First-principles data

PbZnSeTe, In atom occupying a Pb lattice site (In<sub>Pb</sub>) in a sheet, 1 in 9 by HSE06 hybrid DFT (remark: doubtful) => ionisation energy 5.7 eV
TlTaSe3 (space group Pnma), (010) surface, 5.4 Å film by r2SCAN meta-GGA => ionisation energy 6.1 eV
Ag<sub>2</sub>GeSSe<sub>2</sub> (space group Cmc2<sub>1</sub>, orthorhombic), (010)-oriented surface, 10.7 Å film by DFT (PBEsol) => ionisation energy 5.4 eV
silica (SiO<sub>2</sub>), (10-11) slab, about 14 Å thick, with Se for the outermost O by WC => ionisation energy 5.7 eV
SbTeCl, neutral Sb vacancy (V<sub>Sb</sub>) in a sheet, 36-atom cell by r2SCAN meta-GGA (remark: doubtful) => ionisation energy 5.4 eV
Cs2RbScF6, (110) film, about 13 Å thick (on the ordered crystal's own axes) by HSE06 hybrid DFT => ionisation energy 8.6 eV
cadmium polonide (CdPo) (space group F-43m, cubic), (110)-oriented surface, 9.5 Å film by DFT (PBEsol) => ionisation energy 4.9 eV
CaGa2SiN4 (space group I-42m), (100) surface, 12.3 Å film by HSE06 hybrid DFT => ionisation energy 6.0 eV
Pb<sub>4</sub>SnSSe<sub>4</sub> (space group I4/m, tetragonal), (110)-oriented surface, 13.5 Å film by r2SCAN meta-GGA => ionisation energy 4.5 eV
cadmium sulfide (CdS) (space group Pmmn, orthorhombic), (010)-oriented surface, 19.1 Å film by DFT (PBEsol) => ionisation energy 5.9 eV [measured: CdS (P63mc): ionisation energy = 7.26 eV (photoemission)]
InPbClI<sub>2</sub> (space group Cmcm, orthorhombic), ultrathin sheet, 3 layers by DFT (PBEsol) => ionisation energy 5.4 eV
SnGeS<sub>3</sub> (space group P2<sub>1</sub>/c, monoclinic), ultrathin sheet, 2 layers by rev-vdW-DF2 => ionisation energy 5.7 eV
KZrSe<sub>2</sub>F (space group P2<sub>1</sub>/m, monoclinic), (010)-oriented surface, 7.7 Å film by r2SCAN meta-GGA => ionisation energy 5.6 eV
Pb2HgS3 (space group C2/m), (100) surface, 12.0 Å film by r2SCAN meta-GGA => ionisation energy 4.7 eV
HgGa<sub>2</sub>Se<sub>2</sub>, (010) slab, about 9 Å thick ({11-20} on the underlying hexagonal axes), with Te for the outermost Se by WC => ionisation energy 4.7 eV
thallium fluoride (TlF), (010) slab, about 9 Å thick by rVV10 => ionisation energy 5.6 eV
CdO (space group P63/m), (0001) surface, 3.7 Å film by HSE06 hybrid DFT => ionisation energy 6.8 eV
In4GaP4As (space group Imm2), (100) surface, 8.2 Å film by r2SCAN meta-GGA => ionisation energy 5.3 eV
Al<sub>2</sub>PSb (space group I-42d, tetragonal), (110)-oriented surface, 4.1 Å film by DFT-LDA => ionisation energy 5.8 eV
Sn2PtS5Se (space group Cm), sheet, 1 layer by r2SCAN+D3(BJ) (remark: doubtful) => ionisation energy 6.5 eV
CsSrCl3 (space group P4/mbm), (100) surface, 3.9 Å film by HSE12s => ionisation energy 7.4 eV
HfNiGe (space group F-43m, cubic), (110)-oriented surface, 12.3 Å film by DFT-LDA => ionisation energy 4.3 eV
TiVO<sub>4</sub> (space group P2<sub>1</sub>/m, monoclinic), (010)-oriented surface, 7.3 Å film by HSE06 hybrid DFT => ionisation energy 6.6 eV
InGaAl2O6 (space group C2/c), (100) surface, 8.0 Å film by r2SCAN+D3(BJ)-ATM => ionisation energy 7.7 eV
orange mercuric iodide (space group I4<sub>1</sub>/amd, tetragonal), ultrathin sheet, 2 layers by DFT-LDA => ionisation energy 6.3 eV
LaH<sub>2</sub>Cl, neutral Cl vacancy (V<sub>Cl</sub>) in a sheet, 72-atom cell by DFT (PBEsol) (remark: doubtful) => ionisation energy 4.2 eV
SrCa<sub>2</sub>N<sub>2</sub> (space group P-3m1, trigonal), (11-20)-oriented surface, 5.9 Å film by HSE06 hybrid DFT => ionisation energy 3.2 eV
Hg3Zn2SeTe4 (space group Imm2), (010) surface, 4.4 Å film by HISS => ionisation energy 5.7 eV
GaAl<sub>2</sub>As<sub>3</sub> (space group Pmn2<sub>1</sub>, orthorhombic), (100)-oriented surface, 12.1 Å film by HISS => ionisation energy 5.9 eV
cesium hexafluoroplatinate(IV) (Cs<sub>2</sub>PtF<sub>6</sub>) (space group Fm-3m, cubic), (110)-oriented surface, 9.5 Å film by r2SCAN meta-GGA => ionisation energy 7.0 eV
boron monoselenide (BSe) (space group Fmm2, orthorhombic), ultrathin sheet, 3 layers by HISS => ionisation energy 6.2 eV
TlInF<sub>3</sub> (space group C2/m, monoclinic), (010)-oriented surface, 6.5 Å film by HISS => ionisation energy 6.1 eV